With PBE+D3(BJ), we obtain for a Cl substitutional on S (ClS) (site 2 of 3) in trigonal SnSSe [P3m1] (1 in 12) a lattice parameter a of 3.766 Å, a lattice constant c of 17.89 Å, a ⟨d⟩ from the doped site to its 3 NNs of 2.786 Å and a volume change per atom of 0.708 %.
With HSEsol, we obtain for a Ni substitutional on Li (NiLi) (6-fold site) in hexagonal Li3N [P6/mmm] (1 in 24) a total magnetic moment per cell of 1.001 μB and a maximum site-projected spin moment of 0.922 μB.
Calculations on the tetragonal KInTe2 (101) surface [I4/mcm] (5.7 Å film) with RPBE+D3 (remark: doubtful: it includes the strain energy of another functional's geometry) yield a surface energy γ of 0.28 J/m2.
With revPBE, we obtain for rhombohedral InCu3O2 [R-3m] a DOS within ~0.4 eV of E_F of 0.079 states/eV per atom.
Calculations on the cubic ZrPtSi (110) surface [F-43m] (10.7 Å film) with DFT-LDA (remark: doubtful: the gap is so narrow that the bands may be crossed or inverted) yield a calculated energy band gap of 0.10 eV.
Calculations on triclinic ZrSnGeSiO8 [P-1] with DFT (r2SCAN) (remark: doubtful: the cell and its end members may not have kept one structure) yield an E_mix (ref. SnGe2SiO8 and Zr2SnSiO8, both P-1) of 3.616 meV/atom.
With DFT (r2SCAN), we obtain for a neutral missing Zr atom (VZr) in tetragonal ordered Hf0.25Zr0.5Ti0.25O2 [I-42m] (24-atom cell) a mean radial displacement of the defect's first coordination shell (positive outward) of 0.213 Å and a greatest distance moved by any host atom of 0.307 Å.
Calculations on a P substitutional on Te (PTe) in monoclinic Te2S [C2] (1 in 16) with DFT (PBEsol) yield a lattice parameter a of 7.000 Å, a b-axis length of 4.195 Å, a lattice constant c of 5.417 Å, an avg. dopant–NN distance of 2.119 Å and a volume change per atom of -2.994 %.
Calculations on tetragonal PtNiSi [I-4m2] with DFT (PBE) yield a DOS within ~0.2 eV of E_F of 0.502 states/eV per atom and a mean Fermi velocity ⟨v_F⟩ of 5.649 10⁵ m/s.
With DFT (PBEsol), we obtain for the monoclinic Te2GeO6 (010) surface [P21/c] (10.3 Å film) an ionization energy of 6.86 eV.
With DFT (PBEsol), we obtain for an In substitutional on Al (InAl) in B1 AlN (1 in 16) a calculated width of the largest electronic gap close to E_F of 4.099 eV and a calculated energy gap between occupied and unoccupied states of 4.099 eV. Experimentally, undoped AlN (wurtzite, P63mc) has a band gap of 6.2 eV (300 K, direct).
With PBE+D3(BJ), we obtain for an ultrathin sheet of monoclinic Pt3S2Se4 [C2/m] (2 layers) an ionization energy of 5.01 eV.
Calculations on the trigonal AgCuAl3 (11-20) surface [P3m1] (4.2 Å film) with PBE+D3(BJ) yield a surface energy γ of 1.22 J/m2.
With DFT (r2SCAN), we obtain for orthorhombic ordered Si0.5Ge0.5O2 [C2221] a volume of 14.3 Å3/atom.
Calculations on the (110) surface of PtSn4 [Ccce] (8.4 Å film) with DFT (PBEsol) yield a surface energy γ of 0.71 J/m2.
With DFT (PBEsol), we obtain for Sb substituting for Si in Ge2Si [F222] (under -1% of biaxial strain in the (110) plane ({100} on the underlying cubic axes), 1 in 10) a calculated width of the largest electronic gap close to E_F of 0.221 eV and a calculated energy gap between occupied and unoccupied states of 0.000 eV.
Calculations on the rutile-type SiO2 (100) surface (8.4 Å film) with DFT-LDA (remark: doubtful: it includes the strain energy of another functional's geometry) yield a surface energy γ of 1.81 J/m2. Measurements on SiO2 (phase not stated) find a mean surface energy of 0.287 J/m².
Calculations on a neutral interstitial H atom (H_i) in rhombohedral ordered ScIn0.5Al0.5O3 [R3] (40-atom cell, from the pure elements) with DFT (PBEsol) yield an energy of formation of 2.14 eV.
With DFT (PBEsol), we obtain for cubic double perovskite Sr2ZnWO6 a mass per unit volume of 6.913 g/cc, an average nearest-neighbor distance ⟨d_NN⟩ of 2.108 Å, a lattice parameter a of 7.937 Å and a mean separation ⟨d⟩ between strontium and its 12 closest neighbors of 2.807 Å. When Sr2ZnWO6 (Fm-3m) is measured, a = 7.956 Å (diffraction).
Calculations on tetragonal Ta3Mo3N4 [P4mm] with DFT (PBEsol) yield a DOS within ~0.4 eV of E_F of 0.334 states/eV per atom.
With r²SCAN+rVV10, we obtain for an ultrathin sheet of monoclinic MgCuClBr3 [Cm] (2 layers) a net magnetic moment μ of 0.17 μB per atom.
Calculations on the tetragonal SrFe2As2 (101) surface [I4/mmm] (3.8 Å film) with DFT (PBEsol) (remark: doubtful) yield an ionization energy of 4.46 eV.
With PBE+D3(BJ), we obtain for rhombohedral WSSe [R3m] a lattice parameter a of 3.218 Å, a lattice constant c of 18.53 Å, a mass per unit volume of 8.840 g/cc, an average nearest-neighbor distance ⟨d_NN⟩ of 2.451 Å and an average layer spacing d_avg of 6.178 Å.
Calculations on neutral interstitial Si (Si_i) in orthorhombic CaZn2Si2 [Imm2] (25-atom cell, from the pure elements) with DFT (PBE) yield an energy of formation of 2.22 eV.